Within mTASK, nickel substituting for silicon (Ni_Si) in zinc metasilicate (ZnSiO₃) (Ibam) (1/8 substitution) is found to have a theoretical widest gap in the density of states around EF of 3.657 eV and a theoretical energy gap between occupied and unoccupied states of 0.258 eV. Within GW (G0W0@r2SCAN), strontium substituting for barium (Sr_Ba) in RuLaMgBaO₆ (I-4) (1/4 substitution) (remark: not the ground state) is found to have a theoretical widest gap in the density of states around EF of 2.082 eV and a theoretical energy gap between occupied and unoccupied states of 2.082 eV. wurtzite-kesterite ZnAg₂SiS₄ was studied in PBE0-1/3, where its theoretical widest gap in the density of states around EF equals 4.307 eV and its theoretical energy gap between occupied and unoccupied states equals 4.307 eV. Experiment gives it an optical gap of 3.28 eV (at an unstated temperature, by diffuse reflectance spectroscopy). Zinc substituting for silicon (Zn_Si) in beta-NaFeO2-type magnesium silicon nitride (1/8 substitution) was studied in HISS, where its theoretical widest gap in the density of states around EF equals 3.870 eV, its theoretical energy gap between occupied and unoccupied states equals 1.573 eV, its net spin magnetization integrated over the cell equals 2 μ_B and its maximum local spin moment equals 0.515 μ_B. Experiment gives undoped MgSiN2 (Pna21) a band gap of 5.6 eV (X-ray emission and absorption). H substituting for O (site 2 of 3) in Al4CO4 (Cmc21) (1 in 16) was studied in PBEsol, where its theoretical widest gap in the density of states around EF equals 3.720 eV and its theoretical energy gap between occupied and unoccupied states equals 0.000 eV. Within B3PW91, In5AlP3As3 (P1) is found to have a theoretical widest gap in the density of states around EF of 1.524 eV and a theoretical energy gap between occupied and unoccupied states of 1.524 eV. LaK₂O₆I (Fm-3m) was studied in r2SCAN, where its theoretical widest gap in the density of states around EF equals 3.220 eV and its theoretical energy gap between occupied and unoccupied states equals 3.220 eV. Within PBEsol, moganite (SiO2) (C2/c) is found to have a theoretical widest gap in the density of states around EF of 5.695 eV and a theoretical energy gap between occupied and unoccupied states of 5.695 eV. Measurements on SiO2 (amorphous) find a band gap of 8.9 eV (approximate). Phosphorus substituting for arsenic (P_As) (site 1 of 2) in ordered AlAs₀.₇₅Sb₀.₂₅ (I-42m) (1/15 substitution) was studied in evGW@r2SCAN, where its theoretical widest gap in the density of states around EF equals 1.884 eV and its theoretical energy gap between occupied and unoccupied states equals 1.884 eV. Gallium substituting for tin (Ga_Sn) in chalcopyrite SnMgSb₂ (1/10 substitution) was studied in optB86b-vdW, where its theoretical widest gap in the density of states around EF equals 0.349 eV and its theoretical energy gap between occupied and unoccupied states equals 0.000 eV. Within HSE06, a neutral gallium vacancy (V_Ga) (site 3 of 6) in AlGa₆N₇ (Cm) (28 atoms per supercell) (remark: doubtful: the moment doesn't fit the electron count, so bands are partly filled on this k-mesh) is found to have a theoretical widest gap in the density of states around EF of 1.343 eV, a theoretical energy gap between occupied and unoccupied states of 0.000 eV, a net spin magnetization integrated over the cell of 2 μ_B and a maximum local spin moment of 0.664 μ_B. A neutral Br-on-Pd antisite in Tl2PdBr4 (P4/mmm) (28-atom cell) was studied in PBEsol, where its theoretical widest gap in the density of states around EF equals 0.710 eV and its theoretical energy gap between occupied and unoccupied states equals 0.000 eV.